DFT results

When a two-dimensional (2D) nanosheet of tantalum ditelluride is calculated with r²SCAN (remark: without LO-TO splitting), the highest optical phonon frequency at Γ is 218 cm^-1. When rock-salt YSe (Fm-3m) is calculated with GGA-PBEsol (remark: without LO-TO splitting), the highest optical phonon frequency at Γ is 214 cm^-1. We ran PBE+D3 on CuPt-ordered Ga2AsSb (R3m) (on the lattice of Al2AsSb) (remark: without LO-TO splitting) and found that its highest optical phonon frequency at Γ is 250 cm^-1. When SrPbSn2O6 (P4/mmm) is calculated with MACE-MPA-0 (machine-learned potential) (remark: without LO-TO splitting), the highest optical phonon frequency at Γ is 705 cm^-1. We ran MACE-MPA-0 (machine-learned potential) on La2CdSiO6 (P4/mmm) (remark: without LO-TO splitting) and found that its highest optical phonon frequency at Γ is 998 cm^-1. We ran Tersoff (force field) on SiGe (Pmma) (-0.8% [001] uniaxial strain) (remark: without LO-TO splitting) and found that its highest optical phonon frequency at Γ is 514 cm^-1. Experimentally, Si0.5Ge0.5 (diamond-type random alloy, Fd-3m) has a highest zone-centre phonon of 490 cm⁻¹ (film, 300 K, Raman scattering). When Sr2InSbS6 (Pmm2) is calculated with PET-OMat-S (machine-learned potential) (remark: without LO-TO splitting), the highest optical phonon frequency at Γ is 371 cm^-1. We ran PET-OMat-S (machine-learned potential) on Cs2Pb2Cl3Br3 (P-4m2) (remark: without LO-TO splitting) and found that its highest optical phonon frequency at Γ is 199 cm^-1. We ran PET-OMat-S (machine-learned potential) on TiNbAl6 (P4/mmm) (remark: without LO-TO splitting) and found that its highest optical phonon frequency at Γ is 350 cm^-1. When zinc-blende CdS (F-43m) (+1% biaxial strain in the (001) plane) is calculated with GGA-PBE (remark: without LO-TO splitting), the highest optical phonon frequency at Γ is 215 cm^-1. In experiments on CdS (F-43m), the highest zone-centre phonon is 246 cm⁻¹ (film, 4.1 nm, 100 K, in situ resonant Raman). When SrN2 (I4/mmm) is calculated with GGA-PBEsol (remark: without LO-TO splitting), the highest optical phonon frequency at Γ is 1566 cm^-1. We ran MACE-MPA-0 (machine-learned potential) on Hf3NbN4 (P4/mmm) (remark: without LO-TO splitting) and found that its highest optical phonon frequency at Γ is 492 cm^-1. When TiTeO4 (Cmmm) is calculated with MACE-MPA-0 (machine-learned potential) (remark: without LO-TO splitting), the highest optical phonon frequency at Γ is 574 cm^-1. We ran optB88-vdW on CsRbSnI6 (F-43m) (remark: without LO-TO splitting) and found that its highest optical phonon frequency at Γ is 153 cm^-1. We ran MACE-MPA-0 (machine-learned potential) on Mn2CoNiSb2 (R3m) (remark: without LO-TO splitting) and found that its highest optical phonon frequency at Γ is 223 cm^-1. We ran GGA-PBE on CaF2 (P42/mnm) (remark: without LO-TO splitting) and found that its highest optical phonon frequency at Γ is 413 cm^-1. In experiments on CaF2 (fluorite, Fm-3m), the highest zone-centre phonon is 323 cm⁻¹ (single crystal, 300 K, Raman spectroscopy).